TaNb2Te6H3 (Cm) by DSH -> calculated smallest direct gap 1.784 eV
In5GaN6 (P31m) by HSE06 hybrid DFT -> calculated band gap 1.01 eV
ordered InP0.8As0.2 (Imm2) by DFT (PBEsol) -> energy of formation -0.20 eV/atom
WC-type RuB by SOGGA -> energy of formation -0.38 eV/atom
CaZnOS (P6_3mc), +1.5% strain applied along the [11-20] axis by r2SCAN+D3(BJ) -> lowest optical phonon at the zone centre (negative if imaginary) 71.42 cm⁻¹, mean electronic relative permittivity 4.458, long-wavelength refractive index (mean over directions) 2.111
Pb2Sn2S3Se (R-3m), -4.5% strain applied along the [0001] axis by r2SCAN meta-GGA -> energy relative to the unstrained cell 8.766 meV/atom, uniaxial stress, positive in tension -2.236 GPa
rocksalt TiC, -1.5% strain applied along the [001] axis by PET-MAD-S 1.6 (machine-learned potential) -> volume 10.2 Å³/atom; vs experiment: unstrained TiC (Fm-3m): volume 10.13 Å³/atom (diffraction)
Zr6CdGa (Pm-3) by TM -> density of states within about 0.2 eV of the Fermi level 0.625 states/eV per atom
ScAu2Zn (Fm-3m) by r2SCAN+D3(BJ)-ATM+SOC -> calculated band gap 0.00 eV
BaPtSi3 (I4mm) by SevenNet-0 (machine-learned potential) -> volume 20.0 Å³/atom
GdAgO (P4/nmm) by PBEsol+U -> density of states within about 0.2 eV of the Fermi level 0.122 states/eV per atom, spin polarisation near the Fermi level 10.16 %, largest spin moment on one atom 6.857 μB
Li2InAlTe4 (I-4) by DFT (PBEsol) -> energy of formation -0.62 eV/atom